Calculations on HgTe in F-43m (+0.5% biaxial strain in the (110) plane) with Stillinger-Weber (force field) yield an atomic volume of 33.9 Å^3/atom. When unstrained HgTe (F-43m) is measured, the volume is 33.85 Å³/atom (diffraction).

Calculations on Ca2RuIrGaSi in Pmm2 (+2.25% shear strain between [010] and [100]) with LAK yield a density of states within about 0.2 eV of the Fermi energy of 0.260 states/eV per atom.

With DFT (PBEsol), we obtain for ordered Ba0.5Ca0.5Au2Si2 in Cmmm, #65 (remark: without LO-TO splitting) a highest Γ-point phonon frequency of 398 cm^-1.

With DFT (PBEsol), we obtain for SrPtZnSi2 in F222 an atomic volume of 17.9 Å^3/atom.

With DFT (r2SCAN), we obtain for CuAgBr6 in P312, #149 (remark: without LO-TO splitting) a highest Γ-point phonon frequency of 178 cm^-1.

Calculations on BaSiP2O8 in C2/m, #12 with hybrid DFT (HSE06) yield a calculated minimum vertical band gap of 7.407 eV.

With hybrid DFT (HSE06), we obtain for MgLi2Br4 in Cmmm, #65 ([100], [001] shear strain component = +0.75%) a calculated band gap of 5.83 eV.

With DFT (PBEsol), we obtain for Mg4ZnCu3 in P4/mmm a heat of formation of -0.06 eV per atom.

With DFT (PBEsol), we obtain for ordered In0.75Al0.25P0.25As0.75 in Cm, #8 a calculated band gap of 0.27 eV.

Calculations on ordered V3Mo1.5W0.5 in Amm2, #38 with DFT (PBEsol) yield a bulk modulus B of 234 GPa.

Calculations on Mg2SrH6 in P-31m, #162 with DFT (PBEsol) yield a mean clamped-ion dielectric constant of 3.811, an orientationally averaged refractive index in the long-wavelength limit of 1.952 and a Δn (n_e − n_o) of -0.055.

With DFT (r2SCAN), we obtain for SnRh2Cr in I4/mmm, #139 (ε_[110] = +2%, uniaxial) a unit-cell parameter a of 4.150 Å, a unit-cell parameter c of 7.092 Å, a D_calc of 10.24 g cm⁻³, a mean nearest-neighbour (NN) spacing of 2.729 Å, a shortest Rh–X distance (X in the first shell) of 2.729 Å and a largest Rh–ligand distance in the first coordination shell of 2.962 Å. When unstrained SnRh2Cr (tetragonally distorted Heusler, I4/mmm) is measured, a = 4.093, c = 7.291 Å.